First-principles data

Cu<sub>3</sub>GeO<sub>4</sub> (Cm) was studied in vdW-DF2, where its computed VBM–CBM gap equals 0.0 eV.
Measurements on GaAl2N3 (alloy, P63mc) find a band gap of 4.87 eV (film, optical transmittance and reflectance). Within HSE06@PBE, GaAl<sub>2</sub>N<sub>3</sub> (P3m1) is found to have a computed VBM–CBM gap of 4.1 eV.
A nanosheet of WTeSe was studied in PBEsol (remark: doubtful), where its ionization energy equals 4.8 eV.
Within PBE, a sheet of InSbSeTe2 (on the lattice of BiSbSeTe2) is found to have a hole effective mass (harmonic mean over directions) of 0.317 m_0.
Within PBE, Sn<sub>2</sub>Pb<sub>3</sub>Si<sub>3</sub> (P3m1) is found to have an enthalpy of formation of 0.4 eV/atom.
Within HSE06, Zr<sub>3</sub>S<sub>2</sub>Se<sub>4</sub> (C2/m) (in the Sn<sub>3</sub>S<sub>2</sub>Se<sub>4</sub> lattice) is found to have a computed direct band gap of 1.721 eV.
SnCuO<sub>2</sub> (Pm) was studied in PBE, where its density ρ equals 6.503 g/cm³, its mean nearest-neighbour (NN) spacing equals 2.037 Å, its unit-cell edge length a equals 4.598 Å, its unit-cell parameter b equals 3.353 Å, its lattice parameter c equals 10.71 Å and its conventional-cell β equals 96.25 deg.
Within r²SCAN, Sn<sub>3</sub>Ge<sub>2</sub> (P4/mbm) (uniaxial ε_[110] = +1%, ε<sub>⊥</sub> = 0) is found to have a mean nearest-neighbour (NN) spacing of 3.010 Å and a smallest first-neighbour distance of germanium of 2.996 Å.
Within LDA, Al<sub>2</sub>InN<sub>3</sub> (P-3m1) ((0001) biaxial strain, ε = -1%) is found to have a computed VBM–CBM gap of 2.2 eV.
Within revTPSS, Hf<sub>2</sub>ZrNbO<sub>8</sub> (Pmm2) (remark: doubtful) is found to have an average DOS within approximately ±0.4 eV of the Fermi level of 0.254 states/eV per atom.
TaNb<sub>3</sub>As<sub>2</sub>P<sub>2</sub> (Pmm2) (uniaxially strained by +2.4% along [001]) was studied in r2SCAN+rVV10, where its average DOS within approximately ±0.2 eV of the Fermi level equals 0.160 states/eV per atom.
Within PBE+D3(BJ), WSSe (P-6m2) (+0.8% biaxial strain in the (0001) plane) is found to have a lattice strain Δd/d<sub>0</sub> of the (0001) planes of -0.271 %.
MgGa2As2 (R-3m) was studied in PBE, where its unit-cell edge length a equals 3.942 Å, its lattice parameter c equals 24.51 Å, its density ρ equals 4.737 g/cm³ and its mean nearest-neighbour (NN) spacing equals 2.581 Å.
Sr<sub>2</sub>TiSnO<sub>6</sub> (Amm2) (in the Ba<sub>2</sub>TiSnO<sub>6</sub> lattice) was studied in r²SCAN, where its hole effective mass (harmonic mean over directions) equals 1.216 m_0.
Within PBE, CdZn2O3 (Cm) (+0.75% uniaxial strain along [100]) is found to have a volume of 14 Å³/atom.
GeSi<sub>2</sub>O<sub>6</sub> (C222) ((001) biaxial strain, ε = -1.6%) was studied in PBEsol, where its maximum first-shell Ge–neighbour separation r<sub>max</sub> equals 1.727 Å and its lattice strain Δd/d<sub>0</sub> of the (001) planes equals 1.951 %.
Within MS2, a nanosheet of Mo<sub>2</sub>S<sub>3</sub>Se (isotropic in-plane strain of -1%) (remark: doubtful) is found to have an electron affinity of 3.8 eV.
Within CHGNet 0.3.0 (machine-learned potential), CuPt-ordered In<sub>2</sub>AsSb ((10-10) biaxial strain, ε = +0.5%) is found to have a strain energy per atom of 0.021 meV atom⁻¹ and a mean biaxial stress (tension positive) of 0.010 GPa.
Measurements on Ba0.5Sr0.5TiO3 (alloy, Pm-3m) find an optical gap of 3.05 eV (film, spin-coated at 5500 rpm on Si(100), annealed 850 C, reflectance Tauc plot). Within PBE0, SrBaTi<sub>2</sub>O<sub>6</sub> (P4/mmm) ((001) biaxial strain, ε = -1%) is found to have a computed VBM–CBM gap of 4.0 eV.
Within MACE-MPA-0+D3(BJ) (machine-learned potential), ZnSnO<sub>2</sub> (P4mm) (remark: doubtful: the cell is unstable against strain in DFT) is found to have an elastic stiffness coefficient c<sub>11</sub> of 101.2 GPa, an elastic stiffness coefficient c<sub>12</sub> of 63.90 GPa, an elastic stiffness coefficient c<sub>13</sub> of 6.50 GPa, an elastic stiffness coefficient c<sub>33</sub> of 17.69 GPa and an elastic stiffness coefficient c<sub>44</sub> of -1.99 GPa.
Within r2SCAN+rVV10, cupric oxide (CuO) (Cmce) ((001) biaxial strain, ε = -2.4%) is found to have a maximum first-shell O–neighbour separation r<sub>max</sub> of 2.004 Å.
Within MACE-MPA-0 (machine-learned potential), InAlO<sub>3</sub> (R3c) is found to have a G<sub>H</sub> of 91.25 GPa, an aggregate Young's modulus Y (VRH) of 231.6 GPa, an elastic stiffness coefficient c<sub>11</sub> of 344.3 GPa, an elastic stiffness coefficient c<sub>12</sub> of 148.3 GPa, an elastic stiffness coefficient c<sub>13</sub> of 84.70 GPa and an elastic stiffness coefficient c<sub>33</sub> of 231.4 GPa.
Within PET-MAD-S 1.6 (machine-learned potential), K2AgI3 (P-3m1) (remark: without LO-TO splitting) is found to have a highest phonon wavenumber at q = 0 (without LO–TO splitting) of 146 cm-1.
Within PBE, BaPbHf2O6 (P4/mmm) (-2.4% biaxial strain in the (001) plane) (remark: doubtful) is found to have a hole effective mass (harmonic mean over directions) of 0.537 m_0.